Computed values

Q: What does PET-OMat-S (machine-learned potential) give for LiFeF6 (No. 148)?
A: The B_0 is 8 GPa.

Task: estimate the HSE result for BaAl2Ga2O7 (P63/m) (at 1.5 GPa).
Answer: calculated band-gap energy 5.86 eV

Task: estimate the GGA-PBEsol result for LaFeIrSi2 (No. 5).
Answer: average DOS within approximately ±0.4 eV of the Fermi level 0.548 states/eV per atom and configurational energy (I-4m2 ordering taken as zero) -3.175 meV atom⁻¹

Q: What does MACE-MPA-0 (machine-learned potential) give for SrAg2Te2 (No. 164)?
A: The cell volume per atom is 30.0 Å³ per atom.

Task: estimate the optB86b-vdW result for In2Te2S3 (No. 12).
Answer: m_e* 0.16 m_0

Q: What does GGA-PBEsol give for Ba4TeSI2 (No. 74)?
A: The calculated band-gap energy is 0.00 eV.

Q: What does r²SCAN give for Ta3PdSi3 (No. 12)?
A: The calculated band-gap energy is 0.00 eV.

Q: What does PET-OMat-S (machine-learned potential) give for Rb2AgBiBr6 (No. 225) (+1% strain applied along the [111] axis)?
A: The E(ε) − E(0) is 0.167 meV atom⁻¹ and the applied uniaxial stress (σ > 0 for tension) is 0.152 GPa.

Q: What does HSE give for CsNaBr2 (No. 129)?
A: The calculated band-gap energy is 5.06 eV.

Task: estimate the BEEF-vdW result for TiMn (No. 129) (remark: doubtful: it relaxed to a cell whose proportions differ from the given one's by over 8%).
Answer: softest optical mode frequency at q = 0 (negative if unstable) 141.7 cm-1

Q: What does Stillinger-Weber (force field) give for Hg4Cd3Se2Te5 (No. 160) (remark: without LO-TO splitting)?
A: The highest-frequency Γ mode without LO–TO splitting is 236 cm-1.

Task: estimate the r²SCAN result for CaCuAuSn2 (No. 13).
Answer: lattice parameter along the a axis 4.945 Å, b lattice parameter 8.765 Å, lattice parameter c 11.13 Å, ρ 7.821 g cm⁻³, mean nearest-neighbour (NN) spacing 2.739 Å and β angle of the conventional unit cell 108.7 degrees

Q: What does HSE12s give for NiAgCu2 (P2/m) (+2% biaxial strain in the (100) plane)?
A: The average DOS within approximately ±0.2 eV of the Fermi level is 0.270 states/eV per atom and the ⟨v_F⟩ is 9.475 10⁵ m/s.

Q: What does PBEsol+SOC give for Ti3MoRu3Co (No. 99)?
A: The calculated band-gap energy is 0.00 eV.

Q: What does r²SCAN give for V2MoO8 (Cmm2) (-1.5% uniaxial strain along [100])?
A: The harmonic mean of the directional hole effective masses is 1.980 m_0, the E(ε) − E(0) is 2.107 meV atom⁻¹ and the applied uniaxial stress (σ > 0 for tension) is -3.354 GPa.

Q: What does GGA-PBEsol give for KMgCuS2 (No. 13)?
A: The cell volume per atom is 23.0 Å³ per atom.

As measured, C6HBr2N3O6 (C2) has a = 10.404, b = 8.095, c = 6.319 Å (296.2 K, X-ray diffraction, on the paper's own axes).
Q: What does r2SCAN+D3(BJ) give for C6HBr2N3O6 (No. 5) (at a pressure of 4.5 GPa)?
A: The lattice parameter along the a axis is 9.757 Å, the b lattice parameter is 7.685 Å, the lattice parameter c is 5.797 Å, the ρ is 2.930 g cm⁻³, the mean nearest-neighbour (NN) spacing is 1.319 Å and the shortest center-to-vertex distance in the C coordination polyhedron is 1.075 Å.

Task: estimate the rev-vdW-DF2 result for HgMoF6 (No. 194).
Answer: ρ 4.639 g cm⁻³, mean nearest-neighbour (NN) spacing 2.031 Å and minimum Mo–neighbor distance d_min 1.858 Å

Q: What does GAM give for TaPt (No. 221)?
A: The formation energy is -0.16 eV atom⁻¹.

Task: estimate the PET-OMat-S (machine-learned potential) result for HfTiRuFe (No. 99).
Answer: VRH shear modulus G 85.97 GPa, Young's modulus (Voigt–Reuss–Hill average) 222.6 GPa, C11 333.9 GPa, C12 98.71 GPa, C13 104.5 GPa and C33 341.5 GPa

Task: estimate the MACE-MPA-0 (machine-learned potential) result for Cu7Fe (Fm-3m) (remark: not the ground state).
Answer: softest optical mode frequency at q = 0 (negative if unstable) 100.6 cm-1

Task: estimate the GGA-PBEsol result for alpha-Zn3P2 (No. 137) (-1.2% strain applied along the [001] axis) (remark: doubtful: the gap is so narrow that the bands may be inverted).
Answer: harmonic mean of the directional hole effective masses 0.288 m_0

Task: estimate the PET-OMAD-S (machine-learned potential) result for Al2LaSi2 (No. 123).
Answer: VRH shear modulus G 39.35 GPa, Young's modulus (Voigt–Reuss–Hill average) 102.3 GPa, C11 129.2 GPa, C12 51.43 GPa, C13 67.19 GPa and C33 139.5 GPa

When MgCuAs (P4/nmm) is measured, the volume is 16.31 Å³/atom (diffraction).
Task: estimate the MACE-MPA-0 (machine-learned potential) result for MgCuAs (No. 109).
Answer: cell volume per atom 18.3 Å³ per atom